GGA-PBE run on Mn3La2Ge2Si4 (Cmcm) finished: volume per atom = 18.7 Å^3/atom
SevenNet-0 (machine-learned potential) run on W2TeMoO12 (Pmmm) finished: volume per atom = 14.2 Å^3/atom
LAK run on A-type Lu2O3 (P-3m1), -1.5% biaxial strain in the (0001) plane finished: volume per atom = 12.9 Å^3/atom; vs expt.: unstrained Lu2O3 (I213): volume 13.94 Å³/atom (diffraction)
GGA-PBE run on VTiSi4 (Amm2), +1.5% axial strain in the [001] direction finished: volume per atom = 13.9 Å^3/atom